Simulation summary

PET-MAD-S 1.6 (machine-learned potential) run on tetragonal MgVGe (space group P4/nmm, no. 129), at a pressure of 2 GPa (remark: without LO-TO splitting) finished: maximum zone-center phonon frequency (no LO-TO splitting) = 313 1/cm
AM05 run on hexagonal HfZr₂ (space group P-6m2, no. 187) finished: atomic volume = 22.0 Å^3/atom
PET-OMAD-S (machine-learned potential) run on GaAl3SbAs3 (space group P3m1) (remark: without LO-TO splitting) finished: maximum zone-center phonon frequency (no LO-TO splitting) = 353 1/cm
MACE-MPA-0 (machine-learned potential) run on tetragonal ZrNiSi (space group P4/nmm, no. 129) (remark: without LO-TO splitting) finished: maximum zone-center phonon frequency (no LO-TO splitting) = 348 1/cm
MACE-MPA-0 (machine-learned potential) run on CdMg3O4 (space group P-4m2) finished: softest optical mode frequency at q = 0 (negative if unstable) = 85.33 1/cm
PET-MAD-S 1.6 (machine-learned potential) run on trigonal FrCu₃S₂ (space group P-3m1, no. 164) (remark: doubtful: it relaxed to a cell whose proportions differ from the given one's by over 8%) finished: softest optical mode frequency at q = 0 (negative if unstable) = 45.73 1/cm
DFT (PBEsol) run on orthorhombic SnSi₄C₂Ge₃ (space group Imm2, no. 44) finished: atomic volume = 17.2 Å^3/atom
r2SCAN meta-GGA run on rhombohedral Be₃CdSe₂Te₂ (space group R3m, no. 160) finished: reciprocal of the direction-averaged inverse hole effective mass = 0.372 m0
PBEsol+DMFT run on full-Heusler TaFe₂Al (space group Fm-3m, no. 225), (110) in-plane biaxial strain of +0.8% finished: largest long-lived d-shell local moment in the paramagnetic state = 0.000 μ_B, largest instantaneous d-shell magnetic moment = 1.625 μ_B
r2SCAN meta-GGA run on monoclinic GaAl₅P₅As (space group Cm, no. 8), (001) in-plane biaxial strain of +1% finished: lattice parameter a = 17.13 Å, length of lattice vector b = 3.936 Å, c-axis length = 7.756 Å, crystal density = 2.837 g/cm^3, mean nearest-neighbour (NN) spacing = 2.382 Å, minimum distance from As to its nearest neighbors = 2.438 Å
AM05 run on tetragonal SrPbBr₄ (space group P4/mmm, no. 123) finished: atomic volume = 33.0 Å^3/atom
PET-MAD-S 1.6 (machine-learned potential) run on wurtzite CdSe, -1.5% uniaxial strain parallel to [11-20] finished: atomic volume = 28.7 Å^3/atom [measured: unstrained CdSe (P63mc): volume = 28.05 Å³/atom (diffraction)]
rVV10 run on hexagonal LuHBr₂ (space group P6₃/mmc, no. 194) finished: ΔHf = -1.65 eV per atom
r2SCAN+D3(BJ) run on tetragonal TiNbCu₂ (space group P4/mmm, no. 123) finished: ΔHf = 0.02 eV per atom
DFT-LDA run on tetragonal Y₄Ru₃In (space group P4/mmm, no. 123) finished: atomic volume = 19.9 Å^3/atom
r2SCAN meta-GGA run on NaSrSb (space group F-43m), on the lattice of NaSrAs finished: computed band gap = 1.94 eV